Calculated properties

orthorhombic Pd3Pb2As (510) in Cmc21 by r²SCAN -> surface energy 0.8 J/m2
cubic Nd4Sb3 in I-43d by r²SCAN+rVV10 -> elongation of the equilibrium shape 1, flatness of the equilibrium shape 1, mean surface energy of the equilibrium shape 1.11 J/m², formation energy of a 5 nm particle -1.020 eV per atom, sphericity of the equilibrium shape 0.99, share of the equilibrium shape on {100} 8.4 %
monoclinic HgCd2Te3 in Cc by HSE06 -> calculated least direct gap 1.01 eV
triclinic W11Al4 (011) in P-1 by r²SCAN -> surface energy 2.8 J/m2
Zn4O3S in I-42m by the study of doping limits (r²SCAN, against HSE06's band edges) -> n-type doping limit below the conduction-band bottom -1.49 eV, p-type doping limit above the valence-band top 0.71 eV
orthorhombic LiMgN in Pnma by HSE06 -> calculated least direct gap 3.48 eV, density 2.44 g/cm³, energy above competing phases -67 meV/atom [experiment: LiMgN (alloy, Fm-3m): band gap 3.3 eV; LiMgN (antifluorite type): density 2.41 g/cm³]
monoclinic In2ThSe3 in P21/m by r²SCAN+rVV10 -> density 6.09 g/cm³, energy above competing phases 120 meV/atom, cohesive energy 4.41 eV/atom
beta-Ca3Al2N4 by r²SCAN+rVV10 -> volume 13 Å³/atom [experiment: volume 13.42 Å³/atom (293 K, diffraction)]
Co3FeO8 in Immm by r²SCAN -> calculated band gap 0.0 eV
MgZnSn2As4 in I-4 by r²SCAN+rVV10 -> magnetic moment 0.0 μB/atom
monazite-type BiAsO4 by r²SCAN -> formation energy -1.4 eV/atom [experiment: BiAsO4 (phase not stated): formation enthalpy -795.21 kJ/mol (298.15 K)]
triclinic ordered Ga1.75Al0.25O3 in P-1 by r²SCAN+rVV10 -> bulk modulus 188 GPa